Computed values

With r²SCAN+rVV10, we obtain for Ni3GaTe2 (space group P63/mmc) a ΔEf of -0.31 eV per atom. Calculations on Nb substituting for Ti in TiSnS2Se2 (space group P-3m1) (1 in 4) with SCAN (remark: doubtful: it includes the strain energy of another functional's geometry) yield a ΔE_sub of 1.15 eV. With PBEsol, we obtain for the (010) facet of YWN3 (space group C2/m, no. 12) (d_slab = 7.1 Å) an ionisation energy of 4.70 eV. Calculations on a thin (11-20)-oriented layer of Hf4Sb2AsP (thickness ~8 Å, N replacing the outermost P atoms) with r2SCAN yield an electron work function of 3.89 eV. With HSE06+D3, we obtain for ZrSnSe4 (space group P21/m) a unit cell dimension a of 9.119 Å, a unit cell dimension b of 3.787 Å, a c of 9.233 Å, a theoretical density of 5.481 g/cm^3, a mean distance to the closest neighbouring atom of 2.665 Å and a conventional unit-cell parameter β of 92.18 deg. Calculations on Mn2CoAl (space group F-43m, no. 216) with r2SCAN yield a unit cell dimension a of 5.907 Å. Experimentally, it has a = 5.798 Å (polycrystal, powder X-ray diffraction). With r2SCAN, we obtain for the (100) facet of Zr2CoGa (space group P2_1/m, no. 11) (d_slab = 10.2 Å) an electron work function of 3.71 eV. With HSE06, we obtain for a neutral Sn vacancy (next to 3 C and 1 Si) in Sn2Si7C (space group R3m) (40-atom cell) a density of states within about 0.4 eV of the Fermi energy of 0.138 states/eV per atom. With r2SCAN, we obtain for Ba4Ta2O9 (space group P63/m) a unit cell dimension a of 6.095 Å and a c of 16.53 Å. Experimentally, it has a = 6.189, c = 16.128 Å (diffraction). Calculations on the (010) surface of Sc4NS (space group C2/m) (6.7 Å film) with LDA yield a computed band gap of 0.00 eV. With r²SCAN+SOC, we obtain for Sr5Pd2Ag (space group Fmmm) a density of states within about 0.4 eV of the Fermi energy of 0.583 states/eV per atom. Calculations on Au(Hg) in Li2HgSnTe4 (space group I-42m, no. 121) (site fraction 1/4) with r2SCAN yield a ΔE_sub of 0.98 eV.